ZnLiBO3 in P-1, Ge(B) center (site 2 of 2), sublattice concentration 1/8 by DFT (r2SCAN) -> lattice constant a 5.034 Å, lattice constant b 6.212 Å, lattice constant c 8.162 Å, mean distance from the doped site to its 3 nearest neighbours 1.763 Å, change in volume per atom 4.312 %
anti-ThCr2Si2-type BiLa2O2, Ru(Bi) center, sublattice concentration 1/5 by DFT (r2SCAN) -> lattice constant a 4.078 Å, lattice constant c 14.23 Å, mean distance from the doped site to its 20 nearest neighbours 3.855 Å, change in volume per atom 0.035 %
Sn2BaGe2 in I4/mmm, Cs(Ba) center, sublattice concentration 1/5 by DFT (r2SCAN) -> lattice constant a 5.009 Å, lattice constant c 11.53 Å, mean distance from the doped site to its 16 nearest neighbours 3.841 Å, change in volume per atom 1.078 %
Ge in P43212, Li substituting for Ge (site 1 of 2), 1 in 48 by DFT (r2SCAN) -> lattice constant a 5.952 Å, lattice constant c 7.115 Å, mean distance from the doped site to its 4 nearest neighbours 2.823 Å, change in volume per atom 0.117 %
CoMg4 in C2/c, Mn(Co) center, sublattice concentration 1/6 by DFT (PBEsol) -> lattice constant a 7.873 Å, lattice constant b 12.69 Å, lattice constant c 5.139 Å, mean distance from the doped site to its 10 nearest neighbours 2.690 Å, change in volume per atom 0.863 %
wurtzite AlAs in P63mc by DFT (r2SCAN) -> lattice constant a 4.004 Å, lattice constant c 6.587 Å
BiSeO in I4/mmm, P substituting for Se, 1 in 10 by DFT (r2SCAN) -> lattice constant a 3.985 Å, lattice constant c 15.56 Å, mean distance from the doped site to its nearest neighbour 2.208 Å, change in volume per atom -0.385 %
Pt2SSe in P-4m2, Cl substituting for S, 1 in 8 by DFT (r2SCAN) -> lattice constant a 3.589 Å, lattice constant c 6.309 Å, mean distance from the doped site to its 4 nearest neighbours 2.440 Å, change in volume per atom 1.000 %
TiSnSe4 in P-3m1 by r²SCAN+D3(BJ) -> lattice constant a 3.697 Å, lattice constant c 24.53 Å
rock-salt ScSe, Pt(Sc) center, sublattice concentration 1/16 by DFT (r2SCAN) -> lattice constant a 5.500 Å, mean distance from the doped site to its 6 nearest neighbours 2.583 Å, change in volume per atom 2.140 %
In4As3Sb in Pmm2, Ge substituting for In (next to 4 As), 1 in 16 by DFT (r2SCAN) (remark: doubtful: the k-mesh, or the interpolation on it, may be too coarse) -> lattice constant a 4.408 Å, lattice constant b 8.787 Å, lattice constant c 6.190 Å, mean distance from the doped site to its 4 nearest neighbours 2.522 Å
Nb5AlSn2 in I4/mcm by DFT (r2SCAN) -> lattice constant a 10.69 Å, lattice constant c 5.173 Å, density 8.194 g/cm³, mean distance to the nearest neighbour 2.739 Å, shortest distance between two atoms 2.586 Å [observed: a = 10.638, c = 5.225 Å (tetragonal W5Si3-type, 300 K, powder XRD)]
NbVF6 in Fm-3m, Zr substituting for Nb, 1 in 4 by DFT (r2SCAN) (remark: not the ground state) -> lattice constant a 8.070 Å, mean distance from the doped site to its 6 nearest neighbours 2.007 Å, change in volume per atom 1.052 %
NiO in R-3m, Mn(Ni) center, sublattice concentration 1/14 by DFT (PBEsol) -> lattice constant a 2.928 Å, lattice constant c 7.134 Å, mean distance from the doped site to its 6 nearest neighbours 2.093 Å, change in volume per atom 1.030 %
ilmenite-type ZnGeO3, Bi(Zn) center, sublattice concentration 1/8 by DFT (r2SCAN) -> lattice constant a 5.039 Å, lattice constant c 14.25 Å, mean distance from the doped site to its 3 nearest neighbours 2.226 Å, change in volume per atom 5.910 %
Nb4BaLi3O12 in Im-3, Ga(Li) center, sublattice concentration 1/6 by DFT (r2SCAN) -> lattice constant a 7.800 Å, mean distance from the doped site to its 4 nearest neighbours 2.425 Å, change in volume per atom 3.114 %
SnAlGa5 in P4/mmm, In(Sn) center, sublattice concentration 1/4 by DFT (r2SCAN) -> lattice constant a 4.040 Å, lattice constant c 8.403 Å, mean distance from the doped site to its 8 nearest neighbours 2.965 Å, change in volume per atom -0.350 %
Sn3IrCa3 in P-1 by DFT (r2SCAN) -> lattice constant a 4.603 Å, lattice constant b 6.085 Å, lattice constant c 14.61 Å
Ti4HfN in P-1, vanadium on the Ti site (14-fold site), sublattice concentration 1/24 by DFT (PBEsol) -> lattice constant a 5.168 Å, lattice constant b 5.610 Å, lattice constant c 7.048 Å, mean distance from the doped site to its 2 nearest neighbours 1.998 Å, change in volume per atom -0.644 %
Mg2Zn3Ga4 in Fmmm, Cu substituting for Ga, 1 in 16 by DFT (r2SCAN) -> lattice constant a 5.155 Å, lattice constant b 8.559 Å, lattice constant c 13.80 Å, mean distance from the doped site to its 13 nearest neighbours 2.916 Å, change in volume per atom -1.523 %
Sn3HfS5Se3 in Pm, Pb(Sn) center (site 2 of 3), sublattice concentration 1/9 by r²SCAN+D3(BJ) -> lattice constant a 8.832 Å, lattice constant b 3.724 Å, lattice constant c 8.928 Å, mean distance from the doped site to its 6 nearest neighbours 2.701 Å, change in volume per atom 0.500 %
Mg3MoO6 in R-3, Ta substituting for Mo (site 1 of 2), 1 in 4 by DFT (r2SCAN) -> lattice constant a 8.619 Å, lattice constant c 10.22 Å, mean distance from the doped site to its 6 nearest neighbours 1.976 Å, change in volume per atom 1.328 %
CsCl-type RuV, Cu(V) center, sublattice concentration 1/16 by DFT (r2SCAN) -> lattice constant a 2.983 Å, mean distance from the doped site to its 8 nearest neighbours 2.626 Å, change in volume per atom -0.366 %
W2Nb2S5Te3 in Pm, vanadium on the Nb site (4-fold site), sublattice concentration 1/4 by rVV10 -> lattice constant a 5.914 Å, lattice constant b 3.409 Å, lattice constant c 13.20 Å, mean distance from the doped site to its 4 nearest neighbours 2.412 Å, change in volume per atom -1.005 %